* Al3B2P4Sb (space group R3m): HSE theoretical band gap 0.00 eV
* Ta2Se (space group P4/nmm), -0.8% uniaxial strain along [110]: r2SCAN+rVV10 density of states N(E) averaged over approximately EF ± 0.2 eV 0.612 states/eV per atom
* Bi2CaO6 (space group P-31m): HLE17 electron effective mass 0.49 m_0
* rhombohedral selenium (space group R-3): HSE06+D3 volume 29.6 Å³/atom; vs lab value: volume = 27.51 Å³/atom (diffraction)
* ZnCd4Se2Te3 (space group R3m): DFT-LDA ΔEf -0.40 eV atom⁻¹
* ScInAlN3 (space group P3m1), +1% biaxial strain in the (0001) plane: OFR2 volume 10.9 Å³/atom
* Al2Cu2Pd2TiTa (space group P-4m2): GGA-PBEsol B0 174 GPa
* CGeSi (space group C2/m): PET-OMat-S (machine-learned potential) ΔEf 0.36 eV atom⁻¹
* GaGeSb (space group R-3m): PET-OMAD-S (machine-learned potential) polycrystalline shear modulus in the Voigt-Reuss-Hill approximation 24.01 GPa, E_Hill 62.06 GPa, C11 82.44 GPa, C12 33.76 GPa, C13 29.98 GPa, C33 96.08 GPa
* B2 VRu (space group Pm-3m), +3% uniaxial strain along [111]: PET-OMAD-S (machine-learned potential) volume 13.2 Å³/atom; vs lab value: unstrained VRu (Pm-3m): volume = 13.50 Å³/atom (diffraction)
* chalcostibite CuSbS2 (space group Pnma): r²SCAN frequency of the lowest Γ-point optical mode (negative values denote imaginary frequencies) 35.14 cm-1, mean phonon thermal conductivity κph at a temperature of 300 K 3.155 W/m-K, κl,avg (300 K, no isotope scattering) 3.165 W/m-K; vs lab value: thermal conductivity = 1.5 W/(m K) (300 K)
* B5P2AsBi2 (space group C2), at 10 GPa: SCAN+rVV10 theoretical band gap 1.08 eV
* Ag2SiSeTe2 (space group Cmc21): DFT-LDA theoretical band gap 0.17 eV
* V3C (space group Cmcm): PET-OMat-S (machine-learned potential) B0 248 GPa
* SnInAu (space group F-43m): HSE volume 24.3 Å³/atom
* CuPd (space group R-3m): DFT-LDA volume 12.5 Å³/atom; vs lab value: CuPd (Pm-3m): volume = 13.34 Å³/atom (diffraction)